DFT results

Hf1 Se8 Ti1 V2, neutral Hf antisite on the vanadium site (Hf_V) in a sheet, 36-atom cell
functional: GGA-PBEsol
remark: doubtful
WF: 5.3 eV

Fe3 Pd5 [P4/mmm], (110) surface, 7.6 Å film
functional: HSEsol
electronic density of states near the Fermi level (within about 0.2 eV): 0.347 states/eV per atom
degree of spin polarisation around EF: -40.28 %
largest atomic spin magnetic moment: 3.536 μB

B1 Ga1 P2 [P3m1], neutral P antisite on the Ga site (P_Ga) (site 1 of 2), 32-atom cell, from the pure elements
functional: MACE-MPA-0 (machine-learned potential)
defect formation energy: 0.4 eV

Nb1 Rh6 Zr1 [P6_3/mmc], neutral Zr vacancy defect (Vac_Zr), 48-atom cell
functional: GGA-PBEsol
electronic density of states near the Fermi level (within about 0.4 eV): 0.915 states/eV per atom

Sr4CaB3N6 [Im-3m]
functional: r²SCAN
electronic density of states near the Fermi level (within about 0.4 eV): 0.401 states/eV per atom

Cr1 F6 La1 [Fm-3m], neutral Cr antisite on the La site (Cr_La), 32-atom cell
functional: r²SCAN
calculated maximum bandgap in the neighbourhood of the Fermi energy: 1.462 eV
calculated E_LUMO − E_HOMO: 1.462 eV

Cd1 Hg2 S4 Zn1 [I-42m], Ga-on-Zn substitution (Ga_Zn), 1 in 4
functional: SG4
substitution energy: 0.5 eV

Cd1 Cu2 Ge1 S4 [I-42m], neutral Cu antisite on the Cd site (Cu_Cd), 32-atom cell, from the pure elements
functional: DFT-LDA
remark: doubtful: it includes the strain energy of another functional's geometry
defect formation energy: 1.1 eV

Mo4 Ti1 [R-3m], (0001) surface, 18.1 Å film
functional: HSE
electronic density of states near the Fermi level (within about 0.2 eV): 0.482 states/eV per atom

As1 Ge1 Mg1 P1 [I2_12_12_1]
functional: PET-MAD-S 1.6 (machine-learned potential)
bulk modulus K: 61 GPa

W3RuIr2 [P4/mmm]
functional: GGA-PBEsol
remark: without LO-TO splitting
highest optical phonon frequency at Γ: 227 cm^-1

Ti3InN2 [P63/mmc], neutral Ti vacancy (6-fold site), 48-atom cell, from the pure elements
functional: PET-OMat-S (machine-learned potential)
defect formation energy: 3.4 eV

In4 Ir1 Sr1 [Pmma]
functional: HSE
electronic density of states near the Fermi level (within about 0.4 eV): 0.226 states/eV per atom

Cu2 Mg1 S4 Si1 [I-42m]
functional: HSE
calculated lowest direct band-gap energy E_dir: 2.958 eV
experiment: Cu2 Mg1 S4 Si1 (orthorhombic, Pmn21): band gap = 3.2 eV

C1 Mo3 N1 Ru1 [C2]
functional: r²SCAN
a-axis length: 5.904 angstrom
b-axis lattice constant: 8.275 angstrom
cell parameter along the c axis: 4.166 angstrom
density: 9.552 g/cm3
avg. NN distance rNN: 2.095 angstrom
average nearest-neighbor distance around Mo (CN = 3): 2.103 angstrom

Ca9Te2SeC9 [P-62m]
functional: MACE-MPA-0 (machine-learned potential)
formation energy: -0.6 eV per atom

O4 Sr1 W1 [P2/c], (010) surface, 17.3 Å film
functional: HISS
E_vac − E_CBM: 3.1 eV

Al1 As2 Ga5 Sb4 [Pmm2], neutral Ga vacancy defect (Vac_Ga) (site 3 of 5), 24-atom cell
functional: r2SCAN+D3(BJ)
calculated maximum bandgap in the neighbourhood of the Fermi energy: 0.298 eV
calculated E_LUMO − E_HOMO: 0.000 eV

S2 Se4 Zr3 [P3m1], Sb-on-Se substitution (Sb_Se) (site 4 of 4), 1 in 16
functional: DFT-LDA
remark: doubtful: the moment doesn't fit the electron count, so bands are partly filled on this k-mesh
net spin magnetization integrated over the cell: 0.548 μB
largest atomic spin magnetic moment: 0.101 μB

PtSn4 [P4/nbm], (001) surface, 11.2 Å film
functional: DFT-LDA
remark: doubtful
electronic density of states near the Fermi level (within about 0.2 eV): 0.432 states/eV per atom

Br4 Cs2 I2 Sn1 [I4/mmm], (101) surface, 12.8 Å film
functional: vdW-DF3-opt1
E_vac − E_CBM: 4.9 eV

Hf4TeSe3 [C2]
functional: mBEEF
formation energy referenced to the I41md phases of HfSe and HfTe: 40.40 meV atom⁻¹

Ag1 Ga2 S5 Sb1, Ru-on-Sb substitution (Ru_Sb) in a sheet, 1 in 4
functional: GGA-PBEsol
remark: doubtful
WF: 4.2 eV

CrVO4-type InPO4, Tl-on-In substitution (Tl_In), 1 in 6
functional: GGA-PBEsol
substitution energy: 2.5 eV

corundum-type Ti2O3 [R-3c]
functional: MACE-MPA-0 (machine-learned potential)
volume per atom: 11 Å³ per atom
experiment: volume = 10.44 Å³/atom (diffraction)

Bi1 Br1 Mn1 S2 [C2/m], (100) surface, 6.2 Å film
functional: GGA-PBEsol
remark: not the ground state
magnetic moment: 0.9 μB/atom

Cd1 Cl6 K1 Sb1 [P312], (11-20) surface, 13.7 Å film
functional: optB86b-vdW
VBM depth below vacuum: 6.8 eV

Al4 Cu5 Ni1 [P3m1], In-on-Al substitution (In_Al) (site 2 of 4), 25% In
functional: HSE
remark: doubtful
net spin magnetization integrated over the cell: 1.196 μB
largest atomic spin magnetic moment: 1.246 μB

F1 Li1 O4 Si1 Sr2 [P2_1/m], Sn-on-Si substitution (Sn_Si), 1 in 4
functional: GGA-PBEsol
substitution energy: 6.1 eV

ordered Sn0.0625Ge0.75Si0.1875 [Pm], P-on-Ge substitution (P_Ge) (site 12 of 12), 1 in 24
functional: DFT-LDA
remark: doubtful: it includes the strain energy of another functional's geometry
substitution energy: 0.1 eV

GeTe [P4/m], (110) surface, 13.8 Å film
functional: HSE
calculated lowest direct band-gap energy E_dir: 0.310 eV

famatinite-type Cu3AsSe4
functional: BEEF-vdW
electronic density of states near the Fermi level (within about 0.4 eV): 0.386 states/eV per atom